Calculated properties

Ba<sub>2</sub>W<sub>3</sub>O<sub>10</sub> in C2/m by r2SCAN+U → computed derivative of the smallest direct gap with respect to ln V 0.75 eV, d ln M/d ln V 0.16, B 121 GPa
Zr<sub>7</sub>O<sub>8</sub>N<sub>4</sub> in P-1 by r2SCAN → computed derivative of the smallest direct gap with respect to ln V 1.67 eV, B 183 GPa
zinc gallium telluride in I-42m by r2SCAN+rVV10 → computed derivative of the smallest direct gap with respect to ln V -1.32 eV, B 38.8 GPa; vs experiment: ZnGa2Te4 (alloy, I-42m): bulk modulus = 39.8 GPa (295 K, diamond-anvil X-ray diffraction to 12.1 GPa)
DyPtF<sub>7</sub> in P2<sub>1</sub>/c by r2SCAN (remark: 4f levels left out) → computed derivative of the smallest direct gap with respect to ln V -2.04 eV, B 56.7 GPa
Ba6PtS5 in C2/m by r2SCAN+rVV10 → computed derivative of the smallest direct gap with respect to ln V 0.80 eV, B 45.9 GPa
ordered W<sub>0.5</sub>Mo<sub>0.5</sub>Te<sub>2</sub> in Cmm2 by r2SCAN+rVV10 → computed derivative of the smallest direct gap with respect to ln V -0.84 eV, B 30.3 GPa
SrCu<sub>2</sub>SiS<sub>4</sub> in I-42m by r2SCAN → computed derivative of the smallest direct gap with respect to ln V 5.24 eV, B 58.4 GPa
La<sub>3</sub>MgAlTe<sub>7</sub> in P6<sub>3</sub> by r2SCAN+rVV10 → computed derivative of the smallest direct gap with respect to ln V 0.38 eV, B 39.9 GPa
LaZn3As3 in R-3 by r2SCAN → computed derivative of the smallest direct gap with respect to ln V -3.12 eV, B 63.1 GPa
brownmillerite Ca<sub>2</sub>Cr<sub>2</sub>O<sub>5</sub> by r2SCAN+U → computed derivative of the smallest direct gap with respect to ln V 0.95 eV, d ln M/d ln V 0.17, B 139 GPa
TeSe3O in P1 by r2SCAN+rVV10 → computed derivative of the smallest direct gap with respect to ln V 1.33 eV, B 14.3 GPa
LiYS<sub>2</sub> in R-3m by r2SCAN → computed derivative of the smallest direct gap with respect to ln V 2.27 eV, B 49.7 GPa